Computed values

r²SCAN predicts that NbTa3N4O4 (Cm, monoclinic) (biaxial ε_∥ = -1%, (100) plane) has a conduction-band effective mass of 0.94 m0.

PBE+D3(BJ) gives Mo2ReS6 (P3m1) (at 1.5 GPa) a relative volume change of -2.830 %.

SevenNet-l3i5 (machine-learned potential) gives Pt2NiSi6 (platinum nickel silicide) (Immm, orthorhombic) a lowest ω_opt(Γ) (< 0 if imaginary) of 73.47 cm^-1.

PW91 predicts that a 2D sheet of TiSnS4 (titanium tin sulfide) has a density of states within about 0.2 eV of the Fermi energy of 0.151 states/eV per atom.

GFN1-xTB (tight binding) gives SiGe (Pmm2, orthorhombic) (biaxial ε_∥ = -1.5%, (001) plane) a lowest ω_opt(Γ) (< 0 if imaginary) of 57.88 cm^-1.

r²SCAN predicts that TaGe2Sb (R3m, rhombohedral) ((0001) plane strained biaxially by +3%, remaining dimensions unchanged) has a density of states within about 0.2 eV of the Fermi energy of 0.573 states/eV per atom, a Fermi velocity averaged over the Fermi surface of 3.402 10⁵ m/s, a strain energy of 16.21 meV per atom and a mean in-plane stress σ_∥ (positive = tensile) of 3.828 GPa.

PBE+D3(BJ) predicts that TaWSe4 (tantalum tungsten selenide) (C2/m, monoclinic) (uniaxial strain ε = +2% along [001]) has a maximum distance from Ta to its first-shell neighbors of 2.603 Å and a mean lateral strain ε_lat of -0.333 %.

r²SCAN+D3(BJ) gives CuF2 (copper fluoride) (Pbca, orthorhombic) (uniaxial strain ε = -0.5% along [100]) a maximum atom-resolved spin moment of 0.742 Bohr magnetons, a strain energy of 0.073 meV per atom and a longitudinal stress in uniaxial tension (+) or compression (−) of -0.415 GPa. Measurements on unstrained CuF2 (monoclinic distorted rutile, P21/c) find an ordered moment of 0.75 μB (for Cu, neutron powder diffraction).

r²SCAN predicts that CuInSe2 (copper indium selenide) (P-4m2, tetragonal) has a lowest ω_opt(Γ) (< 0 if imaginary) of 52.14 cm^-1.

r²SCAN predicts that zinc-blende GaN (F-43m) (+3% biaxial strain in the (110) plane) has a hole eff. mass (directional harmonic avg.) of 0.353 m0, a strain energy of 26.23 meV per atom and a mean in-plane stress σ_∥ (positive = tensile) of 11.86 GPa. When unstrained GaN (wurtzite, P63mc) is measured, the hole mass is 0.8 m_e (approximate).

GGA-PBEsol gives TiNF (F-43m, cubic) a V/N of 9.7 A^3/atom.

r²SCAN predicts that LaAu (Cmcm) (+0.5% biaxial strain in the (001) plane) has a V/N of 27.8 A^3/atom.